Formula & Space group & System & Theory & Remark & Cell volume per atom [A^3/atom] & experiment \\
\hline
InSiS3 & P-31m & +3% uniaxial strain along [1-100] & MACE-MPA-0+D3(BJ) (machine-learned potential) & - & 22 & - \\
HfGeSi$_{2}$O$_{8}$ & P3 & - & DFT-PBEsol & - & 19 & - \\
W$_{3}$GaC$_{2}$ & P6$_{3}$/mmc & at p = 4 GPa & AM05 & - & 12 & - \\
BaLi$_{4}$As$_{2}$ & R$\bar{3}$m & - & DFT-HSE06 & - & 20 & - \\
CuCd2GaS4 & I-42m & - & PET-MAD-S 1.6+D3(BJ) (machine-learned potential) & - & 21 & - \\
Ni$_{4}$Ag$_{3}$ & I4/mmm & - & BEEF-vdW & - & 14 & - \\
Sc$_{3}$RhCo$_{2}$ & I4/mmm & at p = 3 GPa & MACE-MPA-0 (machine-learned potential) & - & 15 & - \\
Ti$_{3}$Si$_{5}$Ge & C2 & -2.25% strain applied along the [100] axis & DFT-HSE06 & - & 14 & - \\
AgCu$_{3}$Ga$_{3}$ & I4mm & - & MACE-MPA-0 (machine-learned potential) & - & 15 & - \\
TaO$_{2}$ & R$\bar{3}$m & - & BEEF-vdW & doubtful: it relaxed to a cell whose proportions differ from the given one's by over 8% & 14 & TaO2 (I41/a): volume 11.31 Å³/atom (diffraction) \\
Mn2C & P63/mmc & - & vdW-DF-C09 & - & 9 & - \\
InNiF$_{3}$ & Pm$\bar{3}$m & - & PET-OMat-S (machine-learned potential) & - & 14 & - \\
ordered In$_{0.25}$Al$_{0.75}$Sb$_{0.625}$As$_{0.375}$ & P3m1 & - & PET-OMAD-S (machine-learned potential) & - & 28 & - \\
Ti$_{2}$BiSb$_{3}$ & Fmm2 & (001) biaxial strain, ε = -0.5% & DFT-r2SCAN & - & 22 & - \\
Rb$_{2}$MoF$_{6}$ & P$\bar{3}$m1 & - & DFT (LDA) & - & 15 & - \\
Pb3SSe2 & P-3m1 & - & DFT-r2SCAN & - & 29 & - \\
C40 NbSi$_{2}$ & - & - & DFT-r2SCAN & - & 15 & volume 14.60 Å³/atom (diffraction) \\
CrVO4-type AlPO$_{4}$ & - & - & MS1 & - & 10 & AlPO4 (P3221): volume 12.88 Å³/atom (298 K, diffraction) \\
Pb2CdSnTe4 & Fmmm & - & DFT-r2SCAN & - & 33 & - \\
BaRhO$_{6}$Cl & P312 & - & MACE-MPA-0 (machine-learned potential) & - & 15 & - \\
BaCu$_{2}$P$_{2}$ & P4/nmm & (001) biaxial strain, ε = +1.5% & DFT-PBEsol & - & 18 & - \\
Ni$_{2}$Cu$_{2}$Al$_{3}$ & I4mm & - & DFT-HSE06 & - & 12 & - \\
NbCu$_{2}$Al & Fm$\bar{3}$m & - & DFT-r2SCAN & - & 14 & - \\
Ta2SnTe4 & Imm2 & - & DFT-PBEsol & - & 27 & - \\